| Crystal | Symmetry | Case | Method | Result | observed |
|---|---|---|---|---|---|
| ordered Ga0.5Al1.5BP3 | Cm, No. 8 | (100) in-plane biaxial strain of -1.5% | PBE | lattice constant a 13.81 Å; lattice constant b 3.559 Å; lattice constant c 8.633 Å; density 2.895 g/cm³; mean distance to the nearest neighbour 2.140 Å; shortest distance from P to its first shell of neighbours 1.986 Å | - |
| monoclinic Ga2S3 | Cc, No. 9 | - | PBEsol | lattice constant a 11.12 Å; lattice constant b 6.393 Å; lattice constant c 7.004 Å; density 3.667 g/cm³; mean distance to the nearest neighbour 2.249 Å; β of the conventional cell 121.0 ° | a = 11.121, b = 6.409, c = 7.012 Å (powder, synchrotron X-ray diffraction, on the paper's own axes), density 3.75 g/cm³ |
| ordered GaP0.5As0.5 | P-4m2, No. 115 | - | PBE | lattice constant a 3.979 Å; lattice constant c 11.23 Å; density 4.582 g/cm³; mean distance to the nearest neighbour 2.428 Å | - |
| Ba2SrPbO | P4/mmm, No. 123 | (001) in-plane biaxial strain of +1.2% | PBE | lattice constant a 5.571 Å; lattice constant c 5.225 Å; density 5.995 g/cm³; mean distance to the nearest neighbour 2.923 Å; shortest distance from Pb to its first shell of neighbours 3.819 Å; longest distance from Pb to its first shell of neighbours 3.940 Å | - |
| GeSi3C3Sn | Cm | - | r2SCAN | lattice constant a 11.08 Å; lattice constant b 3.364 Å; lattice constant c 6.020 Å; density 4.678 g/cm³; mean distance to the nearest neighbour 1.983 Å; β of the conventional cell 99.51 ° | - |
| B1 InN | - | - | PBEsol | lattice constant a 4.641 Å; density 8.560 g/cm³; mean distance to the nearest neighbour 2.320 Å | InN (wurtzite, P63mc): density 6.88 g/cm³ (300 K) |
| Hf2Nb | P-3m1 | - | PBE | lattice constant a 3.216 Å; lattice constant c 14.25 Å; density 11.71 g/cm³; mean distance to the nearest neighbour 2.940 Å; shortest distance from Hf to its first shell of neighbours 2.982 Å; longest distance from Hf to its first shell of neighbours 3.216 Å | - |
| V6GaSn4 | R-3m, No. 166 | - | PBE | lattice constant a 5.599 Å; lattice constant c 21.71 Å | - |